low cristobalite (SiO2), shear strain of +2.25% between the [110] and [001] directions
functional: PBEsol
calculated lowest direct bandgap: 5.552 eV
experimental value: unstrained SiO2 (P42/mnm): optical gap = 8.75 eV (single crystal, 290 K, optical absorption threshold)

Al2O2Se (space group I4/mmm)
functional: PBE
remark: doubtful: the cell is unstable against strain in DFT
C11: 228.2 GPa
C12: 151.8 GPa
C13: 34.68 GPa
C33: 178.1 GPa
C44: -36.24 GPa

AuIn2Sn2 (space group Aea2), +1.5% biaxial strain in the (001) plane
functional: PBE
remark: doubtful
DOS within ~0.2 eV of E_F: 0.455 states/eV per atom

GaInCuO4 (space group Imma)
functional: PBE
magnetization M: 0.14 μ_B/atom

AlGa2As3 (space group P3m1)
functional: HSE06@PBE
calculated electronic band gap: 1.42 eV

MoW2O9 (space group Cmmm), (100)-plane biaxial strain: -1.5%
functional: PBE
calculated electronic band gap: 0.36 eV

MgO (space group Fm-3m)
functional: SevenNet-l3i5 (machine-learned potential)
v_L (polycrystal): 8.766 km/s
shear sound speed (polycrystalline): 5.350 km/s
Debye temperature from elastic wave velocities: 826.8 K
experimental value: longitudinal speed of sound = 9.65 km/s (295 K, Voigt-Reuss-Hill average of measured elastic constants), transverse speed of sound = 6.05 km/s (periclase, 298 K, isotropic aggregate (VRH)), Debye temperature = 946 K (calorimetric, low-temperature limit)

CuAgAl (space group Imma)
functional: EAM (force field)
G_VRH: 27.18 GPa
E_VRH: 74.80 GPa

alpha-VNaO3, (001) biaxial strain, ε_∥ = +2%, ε_⊥ = 0
functional: revPBE
calculated lowest direct bandgap: 3.229 eV
experimental value: unstrained VNaO3 (C2/c): band gap = 3.1 eV (powder, 295 K, diffuse reflectance)

orthorhombic Ag2SO4 (space group Fddd)
functional: PBE+D3(BJ)
minimum optical phonon frequency ω_min at the Γ point (imaginary modes negative): 21.35 cm-1
ε_∞ (isotropic average): 3.620
zero-frequency electronic refractive index (directional average): 1.903
experimental value: refractive index = 1.758

SnGe2Sb2Te6 (space group R3m)
functional: MACE-MPA-0 (machine-learned potential)
remark: doubtful: it includes the strain energy of another functional's geometry
ΔE_f: -0.14 eV per atom

NaNbS2 (space group P63/mmc)
functional: PBEsol
mean atomic volume: 17.6 Å³/atom
experimental value: volume = 17.81 Å³/atom (diffraction)

ordered InP0.5As0.5 (space group Pm), ordering with Pm symmetry, 56% of pairs unlike
functional: PBE+D3(BJ)
remark: doubtful: it includes the strain energy of another functional's geometry
ΔE_f: -0.16 eV per atom

Co11Rh (space group Pmm2), under 15 GPa pressure
functional: PET-OMat-S (machine-learned potential)
mean atomic volume: 10.0 Å³/atom

Cs2FCl (space group R-3m), (0001)-plane biaxial strain: +2.4%
functional: HSE06@PBE
calculated lowest direct bandgap: 6.395 eV

ZnCdMgS3 (space group P3m1)
functional: PBEsol
K_0: 64 GPa